rVV10 predicts that C10H6Cl2N2S2 in #2 (under an applied pressure of 2 GPa) has a direction-averaged hole mass m_h (harmonic mean) of 4.244 m0.
PBEsol predicts that Cd2MgSe2Te in P3m1 has a direction-averaged hole mass m_h (harmonic mean) of 0.267 m0 and a median of the energy distribution of optical transitions of 4.661 eV.
PBEsol predicts that Zn2MgSe2Te in #156 has a direction-averaged hole mass m_h (harmonic mean) of 0.307 m0.
r²SCAN predicts that hafnium(IV) silicate in #65 ((010) in-plane biaxial strain of +2.4%, no out-of-plane cell relaxation) has a direction-averaged hole mass m_h (harmonic mean) of 1.654 m0 and an average of the two in-plane principal stresses (tension taken as positive) of 17.49 GPa.
N12 predicts that CH4N2Se in #18 (under an applied pressure of 1 GPa) (remark: doubtful) has a direction-averaged hole mass m_h (harmonic mean) of 1.212 m0.
mTASK gives Mg2Pb2SSe3 in #99 (under an applied pressure of 6 GPa) a direction-averaged hole mass m_h (harmonic mean) of 0.282 m0.
TASK gives SnHfSr2O6 in #225 (under an applied pressure of 10 GPa) (remark: doubtful) a direction-averaged hole mass m_h (harmonic mean) of 1.180 m0.
PBEsol predicts that Ba2TiGeO6 in P4/mmm (remark: doubtful) has a direction-averaged hole mass m_h (harmonic mean) of 1.100 m0.
rVV10 gives CH2ClI in Pna21 (+1% biaxial strain in the (001) plane) a direction-averaged hole mass m_h (harmonic mean) of 2.780 m0, a strain energy per atom of 0.140 meV per atom and an average of the two in-plane principal stresses (tension taken as positive) of 0.124 GPa.
WC gives lead hafnium oxide in #38 a direction-averaged hole mass m_h (harmonic mean) of 0.569 m0.
MS-PBEl gives ScCs2I5 in #123 (-1.5% strain applied along the [001] axis) (remark: doubtful) a direction-averaged hole mass m_h (harmonic mean) of 1.250 m0.
PBEsol predicts that MnMgO2 in #11 (remark: doubtful) has a direction-averaged hole mass m_h (harmonic mean) of 5.764 m0.
LDA predicts that RbZn2I5 in C2 has a direction-averaged hole mass m_h (harmonic mean) of 0.980 m0.
PBEsol gives BiAlMg2O6 in #146 (under biaxial strain of +0.8% in the (0001) plane) (remark: doubtful) a direction-averaged hole mass m_h (harmonic mean) of 2.174 m0.
r2SCAN+D3(BJ) predicts that carbon dioxide-III (under an applied pressure of 4 GPa) has a direction-averaged hole mass m_h (harmonic mean) of 2.138 m0.
PBEsol gives corundum-type Ta2Mg4O9 (under biaxial strain of +1.5% in the (0001) plane) (remark: doubtful) a direction-averaged hole mass m_h (harmonic mean) of 2.747 m0.
PBEsol gives In4ZnP4Se in #160 a direction-averaged hole mass m_h (harmonic mean) of 0.143 m0.
PBEsol predicts that Al2Ga2ZnMgO8 in #44 ((001) in-plane biaxial strain of -1.5%, no out-of-plane cell relaxation) (remark: doubtful) has a direction-averaged hole mass m_h (harmonic mean) of 1.989 m0.
PBEsol predicts that AlYCO in #166 (-0.8% strain applied along the [11-20] axis) has a direction-averaged hole mass m_h (harmonic mean) of 0.419 m0, a strain energy per atom of 0.749 meV per atom and a tension-positive uniaxial stress of -2.179 GPa.
WC predicts that Al2In3PSb4 in #5 (under biaxial strain of -3% in the (001) plane) has a direction-averaged hole mass m_h (harmonic mean) of 0.120 m0.
PBEsol+D3 predicts that MgGeN2 in Cm (remark: doubtful) has a direction-averaged hole mass m_h (harmonic mean) of 1.349 m0.
PBEsol gives RaSrO4 in C2/m (at 12 GPa) a direction-averaged hole mass m_h (harmonic mean) of 2.493 m0.
r2SCAN+rVV10 predicts that C18H14O2Se2 in P-1 (on the lattice of C18H14O2S2) has a direction-averaged hole mass m_h (harmonic mean) of 1.339 m0.
r2SCAN+D3(BJ) gives 3R-moly disulfide a direction-averaged hole mass m_h (harmonic mean) of 0.707 m0. Experimentally, MoS2 (2H, P63/mmc) has a hole mass of 0.8 m_e (in the basal plane, 20 K, ARPES).
TPSS gives TiSnO3 in #87 a direction-averaged hole mass m_h (harmonic mean) of 0.750 m0.
PBEsol predicts that Zn2Pb2STe3 in #160 has a direction-averaged hole mass m_h (harmonic mean) of 0.348 m0.
LDA predicts that ordered Ga0.5Al0.5N in #8 has a direction-averaged hole mass m_h (harmonic mean) of 0.617 m0.
PBEsol predicts that TiLa2GeO7 in #36 (shear strain of +3% between the [001] and [100] directions) (remark: doubtful) has a direction-averaged hole mass m_h (harmonic mean) of 2.948 m0.
LDA gives ordered Al1.5Ga0.5Se3 in #8 (under biaxial strain of +1.5% in the (001) plane) a direction-averaged hole mass m_h (harmonic mean) of 0.564 m0.
rev-vdW-DF2 predicts that LiH2I in #11 (remark: doubtful) has a direction-averaged hole mass m_h (harmonic mean) of 0.724 m0.
MS1 predicts that C6H12N3OP in #160 has a direction-averaged hole mass m_h (harmonic mean) of 2.068 m0.
LDA gives SiC2O4 in C2/c a direction-averaged hole mass m_h (harmonic mean) of 3.198 m0.